Calculated properties

CdI2, ultrathin sheet; PBEsol; valence band maximum below the vacuum level: 6.3 eV
VCo2Au (space group No. 186); PBE; cell parameter a: 5.113 Å; cell parameter along the c axis: 15.23 Å
CuV2S4 (space group No. 227), at 1.5 GPa; PBEsol; density of states N(E) averaged over approximately EF ± 0.4 eV: 0.824 states/eV per atom; near-EF spin polarization: 59.66 %; maximum site-projected spin moment: 1.241 μ_B
TaNbO5 (space group No. 107); PET-OMat-S+D3(BJ) (machine-learned potential); average volume per atom: 19 Å3/atom
HfZrFe2Al2 (space group No. 189); PBE (remark: doubtful: it includes the strain energy of another functional's geometry); E_f: -0.4 eV per atom
layered LiCrO2; SCAN (remark: not the ground state); magnetic moment per atom: 0.8 μB/atom
rock salt ZnS (space group No. 225); PBE; average volume per atom: 17 Å3/atom [measured: ZnS (P63mc): volume 19.81 Å³/atom (diffraction)]
ZrTiO4 (space group Cmmm), -1.6% biaxial strain in the (100) plane; rigid-ion Morse (force field) (remark: without LO-TO splitting); maximum zone-center phonon frequency (no LO-TO splitting): 950 cm⁻¹ [measured: unstrained ZrTiO4 (zirconium titanate, Zr/Ti disordered, Pbcn): highest zone-centre phonon 790 cm⁻¹ (powder, Raman spectroscopy)]